crystal & space group & method & remark & result & measured \\
\hline
orthorhombic Hf3Mn2Ga6 & No. 59 & r²SCAN & - & stiffness coefficient c44 61.6 GPa; stiffness coefficient c55 74.2 GPa; stiffness coefficient c66 77.7 GPa & - \\
rhombohedral Rb6RuF12 & No. 148 & r²SCAN & - & magnetisation μ0M 0.10 T & - \\
Ir4Zn2InSn & P4/mmm & r²SCAN & - & Vzz(In) -0.34 ×10²¹ V/m²; ηQ(In) 0.00; magnitude of e²qQ/h at the In site 6.35 MHz; frequency of the uppermost In NQR line 1.06 MHz; Vzz(Sn) 0.29 ×10²¹ V/m²; ηQ(Sn) 0.00 & - \\
orthorhombic NaBiCo2F8 & No. 65 & r²SCAN+U shifted to the HSE06 gap & - & direct-transition absorption onset at α = 1 × 10⁴ cm⁻¹ 5.49 eV; calculated absorption onset relative to the band gap 0.59 eV; direct-transition absorption onset at α = 10 × 10⁴ cm⁻¹ 6.13 eV; direct-transition absorption coefficient α(589 nm) 0.00 per μm; theoretical maximum power conversion efficiency of a 0.5 μm thick solar cell from direct absorption 0.0 % & - \\
rhombohedral Rb2U3TcO12 & No. 166 & r²SCAN & - & valence-band effective DOS at 300 K 9.8e+19 cm^-3; spacing between the uppermost valence band and the next one of like spin 0.00 eV; energy distance to the opposite-spin VBM 1.22 eV & - \\
monoclinic SrCoRuO5 & No. 15 & r²SCAN+U & elastically unstable & stiffness coefficient c46 40.9 GPa & - \\
Ta2Cr3Mn & R-3m & r²SCAN with spin–orbit coupling & - & magneto-crystalline anisotropy energy density K_MCA -7.08 MJ/m³; magnetocrystalline anisotropy (MCA) -3.6 meV per magnetic atom & - \\
monoclinic HgCd(CO3)2 & No. 15 & r²SCAN with spin–orbit coupling & - & valence-band spin splitting 0.00 meV; linear-in-k valence-band spin-splitting parameter 0.00 eV Å; spin splitting ΔCB 0.00 meV; CB spin-splitting coefficient α 0.00 eV Å & - \\
orthorhombic SrNi2In & No. 51 & r²SCAN & - & E_f -0.20 eV/atom & - \\
FePd3 & P63/mmc & r²SCAN & - & average atomic basin volume of iron from Bader analysis 10.7 Å3; average atomic basin volume of palladium from Bader analysis 15.6 Å3 & - \\
C6H12O14P2Zn & P-1 & r²SCAN+rVV10 & - & volume per atom 9.0 Å³ per atom & volume = 9.52 Å³/atom (diffraction) \\
monoclinic In2GeSe4 & No. 12 & r²SCAN+rVV10 & - & stiffness coefficient c44 17.8 GPa; stiffness coefficient c55 24.4 GPa; stiffness coefficient c66 30.0 GPa; stiffness coefficient c15 1.0 GPa; stiffness coefficient c25 -12.2 GPa; stiffness coefficient c35 -5.9 GPa & - \\
tetragonal Ca2Pd2Pt2As3 & No. 119 & r²SCAN & - & absorption cross section per particle volume (C_abs/V) for a small sphere immersed in water, 400 to 700 nm 20 μm²/μm³; absorption cross section per particle volume (C_abs/V) for a small sphere immersed in water, 700 to 1350 nm 7.3 μm²/μm³ & - \\
orthorhombic Hf2ZrIr2In3 & No. 38 & r²SCAN & - & ε″ (interband, 0.5 eV) 37; ε″ (interband, 0.75 eV) 42; ε″ (interband, 1 eV) 51; ε″ (interband, 1.25 eV) 40; ε″ (interband, 1.5 eV) 29; ε″ (interband, 2 eV) 26 & - \\
Ni6PtCu2 & C2/m & r²SCAN & - & net magnetic moment μ 0.48 Bohr magnetons per atom & - \\
tetragonal Ba8As5Br & No. 82 & r²SCAN+rVV10 & - & nearest-neighbour bond length d(Ba–As) 3.22 Å; nearest-neighbour bond length d(Ba–Br) 3.43 Å & - \\
monoclinic Mg5Al7O16 & No. 10 & HSE & - & magnitude of the largest O magnetic moment within atomic spheres 0.14 μ_B & - \\
triclinic CsHg2MnCl8 & No. 2 & r²SCAN+U+rVV10 & - & effective mass of holes at 10° to the c-axis 6.0 m₀; mh* (10° from a) 9.4 m₀; effective mass of holes at 8° to the ac-plane normal 14 m₀ & - \\
orthorhombic Rb2Zn5Sb4 & No. 63 & r²SCAN+rVV10 & - & DOS at the Fermi level 0.021 per eV per atom & - \\
YSc2Mg & P4/mmm & r²SCAN & - & real part of the dielectric function at 633 nm -3.6; Im(ε) at 633 nm 18 & - \\
TaRhAu & Imm2 & r²SCAN & - & real part of the dielectric function at 633 nm 21; Im(ε) at 633 nm 13 & - \\
orthorhombic BaGdAuS3 & No. 63 & r²SCAN & - & spacing between the uppermost valence band and the next one of like spin 0.05 eV & - \\
orthorhombic Ni6Pd5Pt & No. 71 & r²SCAN & - & volume per atom 12.9 Å³ per atom & - \\
monoclinic PdAu2Bi4 & No. 12 & r²SCAN+rVV10 & - & stiffness coefficient c46 7.9 GPa & - \\